Calculations on Y3Au3Ag3Al2Ga (Imm2) (+2.4% uniaxial strain along [001]) with hybrid DFT (HSE06) yield a calculated band gap of 0.0 eV.
Calculations on Sc3ZnAl3Si2 (P-62m) with hybrid DFT (HSE06) yield a calculated band gap of 0.0 eV.
With PBEsol+DMFT, we obtain for vanadium(III) nitride (I4₁md) a calculated band gap of 0.0 eV. Measurements on VN (NaCl type, Fm-3m) find a band gap of 0 eV (a metal, no gap).
With HLE17, we obtain for SrSnP2O8 (C2/m) a calculated band gap of 4.3 eV. When SrSnP2O8 (phase not stated) is measured, the optical gap is 3.76 eV (UV absorption edge, UV-Vis absorption).
With hybrid DFT (HSE06), we obtain for Ag₃Te (silver telluride) (Pm3̄m) a calculated band gap of 0.0 eV.
Calculations on Sn₃TeS₃Se₂ (P3m1) with HSE06+D3(BJ) yield a calculated band gap of 0.0 eV.
With hybrid DFT (HSE06), we obtain for ZnVN₂ (zinc vanadium nitride) (R3̄m) a calculated band gap of 0.0 eV.
With LC-ωPBE, we obtain for MgGa₂SnN₄ (magnesium gallium tin nitride) (I4̄2m) a calculated band gap of 7.6 eV.
With HISS+SOC, we obtain for full-Heusler Ba₂AuSb a calculated band gap of 1.0 eV.
With hybrid DFT (HSE06), we obtain for the Pd-In compound Pd₅In (P6̄m2) a calculated band gap of 0.0 eV.
Calculations on the Pt-Cu compound PtCu₅ (P6̄2m) with hybrid DFT (HSE06) yield a calculated band gap of 0.0 eV.
With hybrid DFT (HSE06), we obtain for Sc₃AlN₄ (scandium aluminum nitride) (I4/mmm) a calculated band gap of 1.4 eV.
With DFT (r2SCAN), we obtain for orthorhombic magnesium silicon nitride (Pna2₁) (uniaxial [100] strain of -2.4%) a calculated band gap of 4.9 eV. In the lab, unstrained MgSiN2 (wurtzite-type superstructure, orthorhombic, Pna21) shows a band gap of 5.6 eV (powder, X-ray absorption and emission spectroscopy).
With SCAN, we obtain for LuGa₂AlO₆ (lutetium gallium aluminum oxide) (R3̄) a calculated band gap of 4.0 eV.
Calculations on Cs2KRbTe2 (P-4m2) with hybrid DFT (HSE06) yield a calculated band gap of 2.6 eV.
With SOGGA11, we obtain for ScSbSe (I4/mmm) a calculated band gap of 0.0 eV.